Simulation summary

Compound & Space group & Case & Functional & Remark & Result & measured \\
\hline
MgNiO$_2$ & #166 & biaxially strained by -1.2% in the (0001) plane & rigid-ion Morse (force field) & - & strain energy 3.173 meV/atom; average in-plane stress (tensile positive) -4.619 GPa & - \\
CuPt-ordered InGaSb$_2$ & - & biaxially strained by +1.2% in the (0001) plane & PET-OMat-S (machine-learned potential) & - & lowest Γ-point phonon frequency excluding acoustic modes (imaginary reported as negative) 29.79 cm-1 & - \\
AlGa₄In₂ScSe₁₂ & No. 1 & - & DFT-PBEsol & - & m$_h$* (harmonic average over directions) 0.786 m_0 & - \\
KAlSiO$_4$ & #159 & -3% biaxial strain in (0001), no Poisson relaxation & DFT-PBEsol & - & average nearest-neighbor distance 1.813 angstrom; d$_{min}$(Al–first shell) 1.734 angstrom; maximum distance from Al to its first-shell neighbors 1.741 angstrom & - \\
LaYAl$_2$O$_6$ & #155 & - & DFT-PBEsol & - & CBM effective mass 1.28 m_0 & - \\
HgSb$_3$ & #221 & lattice fixed to that of HgBi$_3$ & DFT (LDA) & - & lowest Γ-point phonon frequency excluding acoustic modes (imaginary reported as negative) -66.47 cm-1 & - \\
MoW$_5$ & #65 & external pressure of 3 GPa & DFT-PBEsol & - & density of states N(E) averaged over approximately E$_F$ ± 0.2 eV 0.494 states/eV per atom & - \\
SrCaZr$_2$O$_6$ & #225 & - & DFT-PBEsol & - & ρ 4.852 g/cm³; average nearest-neighbor distance 2.226 angstrom; length of lattice vector a 8.223 angstrom; mean distance d$_{avg}$ of the 6 nearest atoms from the Zr site 2.056 angstrom & - \\
TaHfC$_2$ & #123 & - & PET-OMat-S (machine-learned potential) & - & Hill shear modulus 193.1 GPa; VRH-averaged elastic modulus E 468.2 GPa; elastic constant C$_{11}$ 515.8 GPa; elastic constant C$_{12}$ 181.9 GPa; elastic constant C$_{13}$ 111.8 GPa; elastic constant C$_{33}$ 598.1 GPa & TaHfC2 (alloy, Fm-3m): Young's modulus = 549 GPa (95.7% dense) \\
W$_4$Se$_5$Te$_3$ & #156 & uniaxially strained by -1.5% along [1$\bar{1}$00] & PBE+D3(BJ) & - & c 26.37 angstrom; ρ 9.869 g/cm³; average nearest-neighbor distance 2.577 angstrom; d$_{min}$(W–first shell) 2.532 angstrom; maximum distance from W to its first-shell neighbors 2.714 angstrom; mean transverse strain ε$_{trans}$ 0.252 % & - \\
Ni6MnS8 & Fm-3m & - & DFT-PBEsol & doubtful: it includes the strain energy of another functional's geometry & formation energy per atom -0.41 eV/atom & - \\
VSnS$_4$ & #156 & - & PBE+D3(BJ) & - & formation energy per atom -0.66 eV/atom & - \\
TlGaTe$_2$ (thallium gallium telluride) & #140 & - & PET-MAD-S 1.6 (machine-learned potential) & - & formation energy per atom -0.07 eV/atom & - \\
PtSi & Pm-3m & - & DFT-PBE & - & volume per atom 14.6 Å³/atom & PtSi (Pnma): volume = 14.79 Å³/atom (diffraction) \\
BaSrHfZrO$_6$ & #216 & - & SevenNet-l3i5 (machine-learned potential) & - & volume per atom 14.8 Å³/atom & - \\
DyNbS$_4$ & #119 & - & DFT-PBEsol & - & density of states N(E) averaged over approximately E$_F$ ± 0.2 eV 1.715 states/eV per atom; electron spin polarization in an energy window around E$_F$ -94.90 %; maximum local spin moment 4.786 μB & - \\
Ta$_2$Nb$_3$C$_2$N$_3$ & #38 & - & DFT-r2SCAN & - & length of lattice vector a 2.867 angstrom; cell parameter along the b axis 2.996 angstrom; c 25.84 angstrom; ρ 10.57 g/cm³; average nearest-neighbor distance 2.237 angstrom; d$_{min}$(N–first shell) 2.217 angstrom & - \\
Na2HgI4 & I-4 & - & DFT-PBE & - & m$_h$* (harmonic average over directions) 0.978 m_0 & - \\
Cu$_2$Si & #194 & external pressure of 6 GPa & DFT-r2SCAN & - & density of states N(E) averaged over approximately E$_F$ ± 0.2 eV 0.263 states/eV per atom & - \\
TiVO$_3$ & #148 & biaxially strained by +2% in the (0001) plane & rSCAN & not the ground state & calculated band gap E$_g$ 0.00 eV & - \\
MgZn$_2$O$_3$ & #156 & - & DFT-r2SCAN & - & CBM effective mass 0.26 m_0 & - \\
AlB2-type hafnium diboride & - & uniaxially strained by +3% along [0001] & PET-OMat-S (machine-learned potential) & - & volume per atom 10.1 Å³/atom & unstrained HfB2 (P6/mmm): volume = 9.90 Å³/atom (diffraction) \\
Li$_4$AsH & #88 & - & WC & - & θ$_D$ from elastic constants 338.1 K & - \\
CsAuBr₂Cl & Cm & +2% biaxial (100) strain at constant perpendicular cell length & HSE06@PBE & - & calculated direct gap E$_g$,dir 0.975 eV & - \\